Simulation summary

With r²SCAN+rVV10, we obtain for triclinic CuCd8Sb15 (P1) a formation energy per atom of 0.04 eV/atom. Calculations on orthorhombic Sc2Se2S (Fddd) with r²SCAN+rVV10 yield an elastic shear modulus of 39 GPa and a Young's modulus E of 95 GPa. Calculations on Ag2GaAlO4 (P-3m1) with r²SCAN yield a computed E_g of 1.49 eV. Calculations on monoclinic CaVSi2O6 (C2/c) with r²SCANh yield a formation energy per atom of -3.10 eV/atom. Calculations on orthorhombic NdCrO3 (Pnma) with HSE06 (remark: 4f levels left out) yield a computed E_g of 4.40 eV. In experiments on it, the optical gap is 3.1 eV (at room temperature, from a Tauc plot of absorption, on a polycrystal). With r²SCANh, we obtain for orthorhombic Ba5Ga6O14 (Cmc21) a computed E_g of 4.40 eV. With r²SCAN, we obtain for orthorhombic CaHfRu6B4 (Pmmm) a D_calc of 9.37 g/cm³, a decomposition energy ΔE_d (compound minus competing phases) of 65 meV atom⁻¹, an energy of cohesion of 6.33 eV/atom and a total density of states (TDOS) at E_F of 0.58 per eV per atom. Calculations on orthorhombic ZrIrSi(2 0 1) (Pnma) with r²SCAN yield a specific surface energy of 2.37 J m-2.